Computed values

Calculations on Ba₂SrS₃ (barium strontium sulfide) (P3̄m1) with GGA-PBEsol (remark: without LO-TO splitting) yield a top optical phonon of 246 cm-1.

With vdW-DF3-opt1, we obtain for HfNb₂ intermetallic (P6̄m2) (remark: without LO-TO splitting) a top optical phonon of 193 cm-1.

With GGA-PBEsol, we obtain for LaRu2In2C (P4/mmm) (remark: without LO-TO splitting) a top optical phonon of 386 cm-1.

With HSE06, we obtain for Fe₅Ga intermetallic (Cmmm) (remark: doubtful; without LO-TO splitting) a top optical phonon of 293 cm-1.

Calculations on MAX-phase Nb₂GeC with HSE06 (remark: without LO-TO splitting) yield a top optical phonon of 634 cm-1.

With HSE06, we obtain for Mg₂HgZn₅Se₈ (magnesium mercury zinc selenide) (P3m1) (on the lattice of Mg2HgZn5S8) (remark: without LO-TO splitting) a top optical phonon of 401 cm-1.

Calculations on Hf₃PtSe₈ (hafnium platinum selenide) (P3̄m1) (+1.6% biaxial strain in the (0001) plane) with r2SCAN+D3(BJ) (remark: without LO-TO splitting) yield a top optical phonon of 230 cm-1.

Calculations on CaScGa intermetallic (P4/nmm) with HSE06 (remark: without LO-TO splitting) yield a top optical phonon of 235 cm-1.

Calculations on IrNiCu intermetallic (I4mm) (at 10 GPa) with LDA (remark: without LO-TO splitting) yield a top optical phonon of 298 cm-1.

Calculations on VGaF₆ (vanadium gallium fluoride) (R3̄) (+2.25% biaxial strain in the (0001) plane) with HSE06 (remark: without LO-TO splitting) yield a top optical phonon of 672 cm-1.

Experiment gives SnS2 (P-3m1) a highest zone-centre phonon of 339 cm⁻¹ (single crystal, room-temperature far-infrared reflectivity). Calculations on SnS₂ (tin sulfide) (Pbca) with GGA-PBEsol (remark: without LO-TO splitting) yield a top optical phonon of 338 cm-1.

With GGA-PBEsol, we obtain for In4GeSb2Te (I-42m) (remark: without LO-TO splitting) a top optical phonon of 224 cm-1.